Q: What does GW (G0W0 from r2SCAN) give for BiScSe3 (P21/m)?
A: The calculated smallest valence-to-conduction band separation at the same k-point is 2.12 eV, the Z$_{VBM}$ is 0.76, the Z(CBM) is 0.77, the calculated E$_{g}$ (with SOC) is 1.22 eV and the calculated lowest direct energy gap with spin–orbit effects is 1.72 eV.

Task: estimate the HSE06 result for monoclinic potassium thallium uranium chloride (K$_{2}$TlUCl$_{6}$) (C2/m).
Answer: calculated smallest valence-to-conduction band separation at the same k-point 2.93 eV

Task: estimate the HSE06 result for hexagonal baria (P6$_{3}$/mmc).
Answer: calculated smallest valence-to-conduction band separation at the same k-point 3.50 eV and calculated E$_{g}$ (with SOC) 3.47 eV
When BaO (Fm-3m) is measured, the band gap is 3.95 eV. When BaO (NaCl type, Fm-3m) is measured, the smallest direct gap is 3.98 eV (single crystal, 2 K, direct gap at X point).

Q: What does r2SCAN+rVV10 give for RbCuZrSe3 (P21/m)?
A: The calculated smallest valence-to-conduction band separation at the same k-point is 0.51 eV.
Experimentally, RbCuZrSe3 (Cmcm) has a band gap of 0.95 eV (diffuse reflectance).

Task: estimate the HSE06 result for triclinic C$_{10}$H$_{10}$BCl$_{3}$CuF$_{4}$N$_{2}$S$_{2}$ (P$\bar{1}$).
Answer: calculated smallest valence-to-conduction band separation at the same k-point 3.01 eV

Q: What does r2SCAN+rVV10 give for Cd2Al2Se5 (P21)?
A: The calculated smallest valence-to-conduction band separation at the same k-point is 2.32 eV.

Q: What does HSE06 give for LiNb7O12 (P21/c)?
A: The calculated smallest valence-to-conduction band separation at the same k-point is 0.71 eV.

Q: What does HSE06 give for monoclinic thallium copper carbonate (P2$_{1}$/c)?
A: The calculated smallest valence-to-conduction band separation at the same k-point is 3.26 eV and the calculated E$_{g}$ (with SOC) is 3.25 eV.

Q: What does HSE06 give for tetragonal thallium copper fluoride (Tl$_{2}$CuF$_{4}$) (I4/mmm)?
A: The calculated smallest valence-to-conduction band separation at the same k-point is 4.13 eV and the calculated E$_{g}$ (with SOC) is 3.56 eV.

Task: estimate the HSE06 result for monoclinic rubidium sodium indium iodide (Rb$_{2}$NaInI$_{4}$) (P2/m).
Answer: calculated smallest valence-to-conduction band separation at the same k-point 3.53 eV, calculated E$_{g}$ (with SOC) 3.30 eV and calculated lowest direct energy gap with spin–orbit effects 3.44 eV

Task: estimate the HSE06 result for rhombohedral vanadium ruthenium germanide (V$_{2}$Ru$_{3}$Ge$_{2}$) (R3m).
Answer: calculated smallest valence-to-conduction band separation at the same k-point 1.52 eV, calculated E$_{g}$ (with SOC) 0.77 eV and calculated lowest direct energy gap with spin–orbit effects 1.49 eV

Q: What does HSE06 give for orthorhombic Cu$_{2}$ZnGeSe$_{2}$S$_{2}$ (Pmn2$_{1}$)?
A: The calculated smallest valence-to-conduction band separation at the same k-point is 1.46 eV and the calculated E$_{g}$ (with SOC) is 1.46 eV.
In the lab, Cu2ZnGeSe2S2 (alloy, I-4) shows a band gap of 1.69 eV (film, external quantum efficiency edge).

Task: estimate the HSE06 result for monoclinic barium manganese iron fluoride (Ba$_{7}$MnFe$_{6}$F$_{34}$) (C2/m).
Answer: calculated smallest valence-to-conduction band separation at the same k-point 2.89 eV

Q: What does HSE06 give for monoclinic CrTe$_{2}$I (C2/m)?
A: The calculated smallest valence-to-conduction band separation at the same k-point is 1.00 eV.

Q: What does r2SCAN+rVV10 give for triclinic C$_{16}$H$_{12}$F$_{3}$N$_{3}$O$_{3}$S (P$\bar{1}$)?
A: The calculated smallest valence-to-conduction band separation at the same k-point is 2.74 eV.

Task: estimate the HSE06 result for Al2Te2Se (Imm2).
Answer: calculated smallest valence-to-conduction band separation at the same k-point 2.70 eV, calculated E$_{g}$ (with SOC) 2.58 eV and calculated lowest direct energy gap with spin–orbit effects 2.70 eV

Task: estimate the HSE06 result for monoclinic cesium mercury fluoride (Cs$_{2}$Hg$_{3}$F$_{8}$) (C2/m).
Answer: calculated smallest valence-to-conduction band separation at the same k-point 4.00 eV, calculated E$_{g}$ (with SOC) 3.69 eV and calculated lowest direct energy gap with spin–orbit effects 3.88 eV

Q: What does HSE06 give for monoclinic C$_{14}$H$_{19}$NO$_{2}$ (P2$_{1}$)?
A: The calculated smallest valence-to-conduction band separation at the same k-point is 4.34 eV and the calculated E$_{g}$ (with SOC) is 4.34 eV.

Q: What does HSE06 give for monoclinic LiP$_{4}$N$_{7}$ (C2/c)?
A: The calculated smallest valence-to-conduction band separation at the same k-point is 5.23 eV and the calculated E$_{g}$ (with SOC) is 5.22 eV.

Task: estimate the r2SCAN+rVV10 result for tetragonal RbCaIBr$_{2}$ (P4mm).
Answer: calculated smallest valence-to-conduction band separation at the same k-point 4.77 eV and calculated E$_{g}$ (with SOC) 4.37 eV

Q: What does HSE06 give for monoclinic thallium scandium plutonium selenide (Tl$_{2}$ScPuSe$_{4}$) (P2/m)?
A: The calculated smallest valence-to-conduction band separation at the same k-point is 1.78 eV.

Q: What does HSE06 give for orthorhombic strontium uranium oxide (SrUO$_{3}$) (Pnma)?
A: The calculated smallest valence-to-conduction band separation at the same k-point is 2.41 eV.

Q: What does r2SCAN+U give for Rb2CeCu3F12 (R-3m)?
A: The calculated smallest valence-to-conduction band separation at the same k-point is 1.67 eV.

Task: estimate the HSE06 result for tetragonal ordered Cd$_{0.5}$Zn$_{0.5}$F$_{2}$ (I4$_{1}$/a).
Answer: calculated smallest valence-to-conduction band separation at the same k-point 5.98 eV and calculated E$_{g}$ (with SOC) 5.88 eV

Q: What does r2SCAN give for tetragonal ordered Hg$_{0.5}$Cd$_{0.5}$Se$_{2}$C$_{2}$N$_{2}$ (I$\bar{4}$)?
A: The calculated smallest valence-to-conduction band separation at the same k-point is 2.76 eV and the calculated E$_{g}$ (with SOC) is 2.58 eV.

Q: What does HSE06 give for rhombohedral Rb$_{3}$NbPoSe$_{3}$ (R3m)?
A: The calculated smallest valence-to-conduction band separation at the same k-point is 2.44 eV, the calculated E$_{g}$ (with SOC) is 1.99 eV and the calculated lowest direct energy gap with spin–orbit effects is 1.99 eV.

Task: estimate the HSE06 result for monoclinic LiY(CO$_{3}$)$_{2}$ (C2/c).
Answer: calculated smallest valence-to-conduction band separation at the same k-point 7.07 eV and calculated E$_{g}$ (with SOC) 6.78 eV

Task: estimate the HSE06 result for CdAu2I4 (I-4).
Answer: calculated smallest valence-to-conduction band separation at the same k-point 1.94 eV, calculated E$_{g}$ (with SOC) 1.68 eV and calculated lowest direct energy gap with spin–orbit effects 1.68 eV

Task: estimate the HSE06 result for monoclinic RbNpGeO$_{5}$ (C2/c).
Answer: calculated smallest valence-to-conduction band separation at the same k-point 3.25 eV

Q: What does HSE06 give for Rb2CaZnF6 (Fm-3m)?
A: The calculated smallest valence-to-conduction band separation at the same k-point is 8.37 eV and the calculated E$_{g}$ (with SOC) is 7.99 eV.

Task: estimate the HSE06 result for orthorhombic anhydrous magnesium sulfate (Pnma).
Answer: calculated smallest valence-to-conduction band separation at the same k-point 7.89 eV and calculated E$_{g}$ (with SOC) 7.84 eV

Task: estimate the HSE06 result for orthorhombic potassium praseodymium bromide (K$_{2}$PrBr$_{5}$) (Pnma) (remark: 4f levels left out).
Answer: calculated smallest valence-to-conduction band separation at the same k-point 5.13 eV